Simulation summary

Cu2 Fe1 Pd4 Pt2 (Imm2) was studied in PET-OMat-S (machine-learned potential), where its V/N equals 14.4 Å^3/atom.

Measurements on YNbO4 (C2/c) find a volume of 12.22 Å³/atom (diffraction). Within hybrid DFT (HSE06), fergusonite YNbO4 (C2/c) is found to have a V/N of 12.2 Å^3/atom.

In the lab, unstrained Fe (Fm-3m) shows a volume of 11.58 Å³/atom (diffraction). Within rMS-RPBEl, elemental iron (Fm3̄m) (ε_[111] = +1.5%, uniaxial) (remark: doubtful) is found to have a V/N of 12.0 Å^3/atom.

Within DFT (r2SCAN), Pb3 Se1 Te2 (I4/mmm) is found to have a lowest optical-branch frequency at the BZ center (negative for an imaginary mode) of -48.76 cm⁻¹.